Simulation summary

Crystal; Symmetry; System; Functional; Remark; Result; expt.
orthorhombic TiW(100) surface; No. 65; 11.0 Å thick film; rev-vdW-DF2; doubtful: it includes the strain energy of another functional's geometry; surface energy per unit area 2.92 J m-2; -
rhombohedral Ga₂TeSe; No. 160; two-dimensional (2D) nanosheet, 1 layer thick; revPBE+D3(BJ); doubtful; electron affinity (EA) 3.66 eV; -
rutile VO2; P42/mnm; -; PBEsol+U; -; "density of states N(E) averaged over approximately EF ± 0.2 eV 0.502 states/eV per atom; DOS spin polarization near EF 100 %; highest spin magnetic moment among all atomic sites 1.156 μB"; -
monoclinic RbSO₂F(001) surface; No. 11; 13.6 Å thick film; r²SCAN+rVV10; -; valence band maximum below the vacuum level 6.56 eV; -
trigonal MgZn₃O₄; No. 156; V_Mg (q = 0), 32-atom simulation cell; HSE06; -; "calculated largest energy gap near the Fermi level 1.860 eV; calculated highest occupied to lowest unoccupied eigenvalue gap 0.355 eV; total magnetization of the cell 2 μB; highest spin magnetic moment among all atomic sites 0.469 μB"; MgZn3O4 (alloy, P63mc): band gap 3.83 eV (film, optical absorption)
CdZnCl2Br2; Cm; sheet, 2 layers; r²SCAN+D3(BJ); -; effective mass of electrons 0.36 m_e; -
rhombohedral Ge₅SiN₈; No. 166; B_Ge (4-fold site), site fraction 1/10; PBEsol; -; substitution energy E_sub 1.95 eV; -
L12 CuPt₃; -; -; revPBE; -; "transverse sound velocity vt of the polycrystalline aggregate 1.816 km/s; θD^el 247.0 K"; -
orthorhombic Sr₃Ca₅In₂Bi₂; No. 42; -; PET-OMat-S (machine-learned potential); -; bulk modulus B0 25 GPa; -
Ta3Nb2C5; C2/m; neutral Nb vacancy, 30-atom cell; PBEsol; -; density of states N(E) averaged over approximately EF ± 0.4 eV 0.284 states/eV per atom; -
rhombohedral Ga₅P₃As₂(11-20) surface; No. 160; 7.9 Å thick film; r2SCAN; -; surface energy per unit area 0.80 J m-2; -
AlB2-type CrB2; P6/mmm; (11-20) surface, 5.9 Å film; PBEsol; -; magnetization M 0.12 μB/atom; -